Ba2Ag4CuGe3 in P-4m2, +1% biaxial strain in the (001) plane; DFT (r2SCAN); calculated band gap E$_g$: 0.00 eV
Li2Se in Pn-3m; LDA+SOC; calculated band gap E$_g$: 2.35 eV
InGa3Al3Sb7 in R3m; hybrid DFT (HSE06); calculated band gap E$_g$: 0.73 eV
GaAlAsBi in Pmn2$_1$; r2SCAN+rVV10; calculated band gap E$_g$: 0.00 eV
tetragonal Sr2FeMoO6 in I4/mmm, no. 139; hybrid DFT (HSE06) (remark: doubtful); calculated band gap E$_g$: 0.00 eV [expt.: band gap 0 eV (a metal, no gap)]
Cu3Au-type PtNi$_3$, without spin polarization; BLYP+SOC; calculated band gap E$_g$: 0.00 eV
Cd$_2$SnPbPAs$_3$ in P1, +1% equibiaxial strain in (001); DFT (PBEsol); calculated band gap E$_g$: 0.00 eV
XeF2 in I4/mmm; r2SCANh; calculated band gap E$_g$: 4.47 eV
Ag$_2$BiSbO$_4$ in C2; GW (G0W0@HSE06); calculated band gap E$_g$: 2.27 eV
Y$_4$Ga$_3$Sn in Pmm2; DFT (PBEsol); calculated band gap E$_g$: 0.00 eV
Ge2TeSe6 in C2/m, -0.8% biaxial strain in the (010) plane; DFT-LDA; calculated band gap E$_g$: 0.00 eV
ScY$_2$Ga$_2$N$_5$ in Imm2; hybrid DFT (HSE06); calculated band gap E$_g$: 2.32 eV